Calculated properties

rigid-ion Morse (force field) run on Sr2TiSnO6 (strontium titanium tin oxide) [P4/mmm, no. 123] finished: lowest zone-center optical phonon frequency (negative if imaginary) = 27.05 cm^-1
DFT-r2SCAN run on InGaAlAs3 (indium gallium aluminum arsenide) [Cm, no. 8] finished: calculated band gap Eg = 1.07 eV
DFT-r2SCAN run on LuB4 (lutetium boride) [P4/mbm, no. 127] finished: ΔEf = -0.60 eV/atom
PBEsol+D3(BJ) run on orthorhombic Sb2Se3 [Pnma, no. 62] finished: calculated minimum direct energy gap = 0.828 eV; vs experimental value: smallest direct gap 1.17 eV (orthorhombic, 298 K)
PET-MAD-S 1.6 (machine-learned potential) run on rhombohedral boron subnitride B13N2 finished: average volume per atom = 7.1 A^3/atom; vs experimental value: volume 7.00 Å³/atom (297 K, diffraction)
DFT-PBEsol run on Mg5ZnO6 [Cmmm], +1% biaxial strain in the (001) plane, other dimensions held finished: mean nearest-neighbour distance = 2.111 Å, shortest Zn–neighbor distance in the first coordination shell = 2.110 Å, maximum first-shell bond length around zinc = 2.161 Å
SevenNet-0 (machine-learned potential) run on Zr7P4O8 [P-1, no. 2], +0.5% strain applied along the [010] axis finished: average volume per atom = 16.5 A^3/atom
DFT-PBE run on BaS (barium sulfide) [P63/mmc, no. 194], initialized in the NiAs-type phase finished: energy relative to the rock-salt phase = 102.9 meV per atom
DFT (LDA) run on NbO2 (niobium oxide) [Pa-3, no. 205] finished: calculated band gap Eg = 0.00 eV; vs experimental value: NbO2 (I41/a): band gap 0.88 eV
DFT-PBEsol run on KCoO2 (potassium cobalt oxide) [Cmme, no. 67] finished: net spin moment = 0.00 μ_B/atom
DFT-PBE run on half-Heusler TiNiSi, keeping the VNiSi lattice finished: calculated minimum direct energy gap = 1.314 eV
GW (G₀W₀@PBE) run on cubic RbPbBr3 [Pm-3m, no. 221] finished: calculated band gap Eg = 2.78 eV
DFT-PBEsol run on Cd2SbVAs4 [Pmm2, no. 25] finished: lowest zone-center optical phonon frequency (negative if imaginary) = 26.86 cm^-1
DFT-r2SCAN run on NaIn2CrF6 (sodium indium chromium fluoride) [Fm-3m, no. 225] finished: largest single-site spin moment (m_max) = 2.860 μB
DFT-PBEsol run on cubic BaNbO3 finished: average volume per atom = 13.5 A^3/atom; vs experimental value: volume 13.18 Å³/atom (diffraction)
PET-OMat-S (machine-learned potential) run on CsAu2Cl3 [Cmcm] finished: average volume per atom = 33.7 A^3/atom
DFT-PBEsol run on WVSi4 [I41/amd] finished: average volume per atom = 13.0 A^3/atom
PET-MAD-S 1.6 (machine-learned potential) run on Ag5FCl4 [I4/mmm] (remark: without LO-TO splitting) finished: ω_max(Γ) = 221 cm^-1
DFT-PBEsol run on Pb2SeSO6 [Pm, no. 6], biaxial ε∥ = -2%, (010) plane finished: average volume per atom = 14.6 A^3/atom
CHGNet 0.3.0 (machine-learned potential) run on Ca3WO6 (calcium tungsten oxide) [R-3, no. 148], biaxial ε∥ = -1%, (0001) plane finished: average volume per atom = 14.3 A^3/atom; vs experimental value: unstrained Ca3WO6 (P21/c): volume 12.91 Å³/atom (diffraction)
MACE-MPA-0 (machine-learned potential) run on ordered Hf0.75Ti0.25Si [Cmmm, no. 65] finished: ΔEf = -0.52 eV/atom
DFT (LDA) run on ordered Sn0.5Ge0.5Se, nanosheet finished: ionisation energy = 5.04 eV
Stillinger-Weber (force field) run on Mo3S5Te, nanosheet, both in-plane lattice constants changed by +0.5% finished: ΔE vs. the undeformed cell = 0.575 meV per atom, mean normal membrane stress (tension positive) = 0.605 N/m
DFT-PBE run on L12 Au3Ni, under 4 GPa (remark: without LO-TO splitting) finished: ω_max(Γ) = 172 cm^-1